{"formula": "monoclinic BiBaO3", "sg": "C2/m", "case": "(001) biaxial strain, ε = +2%", "xc": "r2SCAN+SOC", "calculated smallest valence-to-conduction band gap at the same k-point [eV]": 1.222}
{"formula": "triclinic Al2AgCuSe2Te2", "sg": "P1", "xc": "SG4", "mean atomic volume [Å³/atom]": 25.2}
{"formula": "hexagonal NaRb2P", "sg": "P6_3/mmc", "case": "(0001) biaxial strain, ε = +0.75%", "xc": "DD-RSH-CAM", "calculated energy gap [eV]": 1.14}
{"formula": "tetragonal HgBa4", "sg": "I4/m", "xc": "r2SCAN", "formation energy per atom [eV atom⁻¹]": -0.25}
{"formula": "orthorhombic PdCs2S2", "sg": "Immm", "xc": "DD-r2SCANH", "calculated smallest valence-to-conduction band gap at the same k-point [eV]": 2.882}
{"formula": "orthorhombic Mg3Sr2O5", "sg": "Immm", "case": "uniaxial strain ε = +1.6% along [001]", "xc": "rVV10", "strain energy E_s [meV/atom]": 1.696, "tension-positive uniaxial stress [GPa]": 2.697}
{"formula": "cubic BP", "case": "uniaxial strain ε = +1% along [110]", "xc": "PBE0", "mean atomic volume [Å³/atom]": 11.6, "lab value": "unstrained BP (F-43m): volume 11.77 Å³/atom (diffraction)"}
{"formula": "hexagonal Ga3Ru2Ca", "sg": "P6/mmm", "xc": "HSE06", "calculated energy gap [eV]": 0.00}
{"formula": "FeCu3Si6N6", "sg": "P-31m", "xc": "PET-OMat-S (machine-learned potential)", "remark": "without LO-TO splitting", "highest-frequency Γ mode without LO–TO splitting [cm⁻¹]": 1268}
{"formula": "BaCa4Te5", "sg": "C2/m", "xc": "B1WC", "calculated energy gap [eV]": 2.19}
{"formula": "tetragonal InBSb2", "sg": "P-4m2", "case": "uniaxial strain ε = +2% along [100]", "xc": "vdW-DF-cx", "electronic DOS in a window of about ±0.2 eV centered on the Fermi energy [states/eV per atom]": 0.117, "strain energy E_s [meV/atom]": 1.938, "tension-positive uniaxial stress [GPa]": 1.185}
{"formula": "cubic Cr3Si", "sg": "Fm-3m", "xc": "r2SCAN-L", "remark": "doubtful", "mean atomic volume [Å³/atom]": 11.7, "lab value": "Cr3Si (Pm-3n): volume 11.81 Å³/atom (diffraction)"}
{"formula": "LiBaAs", "sg": "P63/mmc", "xc": "PBEsol", "remark": "doubtful", "ε_∞ (isotropic average)": 9.867, "mean κ_lat (T = 300 K) [W/(m·K)]": 2.275, "basal-plane (⊥ c) lattice thermal conductivity at T = 300 K [W/(m·K)]": 2.318, "lattice contribution to the c-axis thermal conductivity at 300 K [W/(m·K)]": 2.188, "directionally averaged lattice thermal conductivity at 300 K without isotope scattering [W/(m·K)]": 2.294, "mean long-wavelength refractive index": 3.141}
{"formula": "2H-BaNiO3", "sg": "P63/mmc", "case": "-0.75% biaxial strain in the (10-10) plane", "xc": "MACE-MPA-0 (machine-learned potential)", "mean atomic volume [Å³/atom]": 13.5, "lab value": "unstrained BaNiO3 (P63/mmc): volume 13.20 Å³/atom (diffraction)"}
{"formula": "tetragonal Al6MoNb", "sg": "P4/mmm", "xc": "HSE06", "formation energy per atom [eV atom⁻¹]": -0.41}
{"formula": "Al4Sn2TeS", "sg": "I-4", "xc": "OFR2", "calculated energy gap [eV]": 0.97}